Computed values

cubic LiLuNiSn in F-43m, cubic, +1% biaxial strain in the (001) plane; SevenNet-l3i5 (machine-learned potential); volume 16.9 Å³/atom
Na2TlSbSe4 in I-42m; DFT-r2SCAN; volume 30.8 Å³/atom
tetragonal As2CuGa3Te2 in P-4m2, tetragonal; HISS; volume 24.7 Å³/atom
LiSr2NS in P4/mmm; DFT-r2SCAN; volume 20.8 Å³/atom
monoclinic C4GePb5 in Cm, monoclinic; DFT (LDA); volume 19.1 Å³/atom
orthorhombic MoTa in Cmmm, orthorhombic; EAM (force field); volume 16.6 Å³/atom
CrAs2 in P-6m2; DFT-r2SCAN; volume 17.1 Å³/atom
B1 strontium oxide; DFT (LDA); volume 16.3 Å³/atom; vs experiment: volume 17.19 Å³/atom (298 K, diffraction)
rhombohedral BiCa2O6Sb in R3, rhombohedral; vdW-DF3-opt2; volume 14.3 Å³/atom
Hf2Zr3TaCu2 in I4mm; PET-OMat-S (machine-learned potential); volume 19.5 Å³/atom
CdI2-type SiS2 in P-3m1; optB88-vdW; volume 18.5 Å³/atom; vs experiment: SiS2 (I-42d): volume 21.34 Å³/atom (diffraction)
BaTiRhP2 in F222; DFT-PBEsol; volume 20.0 Å³/atom